{"compound": "Pb3GeSSe2Te", "system": "2D slab, uniaxially strained by +1.5% along a shortest lattice vector, transverse dimensions unchanged", "method": "DFT (PBEsol)", "harmonic mean of the directional hole effective masses [m_0]": 0.297}
{"compound": "monoclinic SiO2 (silica)", "space_group": "Cc", "method": "rev-vdW-DF2", "mean atomic volume [Å³ per atom]": 14.5, "experiment": "volume = 14.74 Å³/atom (diffraction)"}
{"compound": "rhombohedral ScInN2", "space_group": "R3m", "method": "PET-OMat-S+D3(BJ) (machine-learned potential)", "Hill-averaged shear modulus G_H [GPa]": 46.20, "Young's modulus (Voigt–Reuss–Hill average) [GPa]": 124.2, "elastic constant C11 [GPa]": 216.3, "elastic constant C12 [GPa]": 103.7, "elastic constant C13 [GPa]": 84.63, "elastic constant C33 [GPa]": 219.3}
{"compound": "MoSTe", "system": "2D slab, lattice fixed to that of HfSTe", "method": "DFT (PBE)", "remark": "doubtful", "net magnetization [μB/atom]": 0.66}
{"compound": "LiFe6SnGe3", "space_group": "R3m", "system": "-2.4% biaxial strain in the (0001) plane, other dimensions held", "method": "DFT (PBE)", "density of states N(E) averaged over approximately E_F ± 0.4 eV [states/eV per atom]": 0.771, "degree of spin polarisation around E_F [%]": -42.97, "largest on-site spin moment [μ_B]": 1.861, "strain energy E_s [meV atom⁻¹]": 15.79, "mean biaxial stress (tension positive) [GPa]": -7.259}
{"compound": "tetragonal strontium stannate", "space_group": "I4/mcm", "method": "DFT (PBE)", "D_calc [g/cc]": 6.183, "average nearest-neighbour interatomic distance [Å]": 2.183, "lattice parameter along the a axis [Å]": 5.730, "cell length c [Å]": 8.321, "shortest Sn nearest-neighbor distance [Å]": 2.075, "experiment": "SrSnO3 (perovskite, Pnma): density = 6.434 g/cm³ (from unit-cell volume)"}
{"compound": "Hf2S3Se", "system": "2D slab", "method": "rVV10", "formation energy [eV/atom]": -1.51}
{"compound": "rocksalt barium telluride", "space_group": "Fm-3m", "method": "HSE06@PBE", "calculated minimum direct band gap [eV]": 2.692}